Computed values

Crystal, Space group, System, Functional, Remark, Result, experimental value
Bi2FeAlO6 (bismuth iron aluminum oxide), "P4/mmm, No. 123", -, PBE+U, doubtful, maximum local spin moment 4.149 μB, -
α-lithium metaborate, -, uniaxial [001] strain of -2.25%, CHGNet 0.3.0 (machine-learned potential), doubtful: it relaxed to a cell whose proportions differ from the given one's by over 8%, average volume per atom 9.8 Å^3/atom, unstrained LiBO2 (P21/c): volume = 9.26 Å³/atom (diffraction)
intermetallic Mo4IrPt2Ag, "Pmm2, No. 25", (001) plane strained biaxially by -0.75%, r2SCAN, -, maximum distance from Ir to its first-shell neighbors 2.796 Å; out-of-plane strain normal to (001) 0.589 %, -
LaAgSTe, "P2_1/c, No. 14", (010) plane strained biaxially by +1.6%, PBE0@PBE, -, calculated Eg^dir 2.194 eV, -
intermetallic GdPt4In, "F-43m, No. 216", "+1.5% biaxial strain parallel to (001), zero out-of-plane strain", PBEsol, -, calculated band-gap energy 0.00 eV, -
PtCdSi (platinum cadmium silicide), "F-43m, No. 216", -, r2SCAN, -, lattice parameter along the a axis 6.095 Å; calculated density 9.844 g/cm^3; mean NN distance 2.639 Å, -
monoclinic Ba2BiTaO6, -, -, PBE, -, minimum nearest-neighbour distance for Bi 2.366 Å, -
GeSi3C4, "R3m, No. 160", 15 GPa, GFN1-xTB (tight binding), -, average volume per atom 10.7 Å^3/atom, -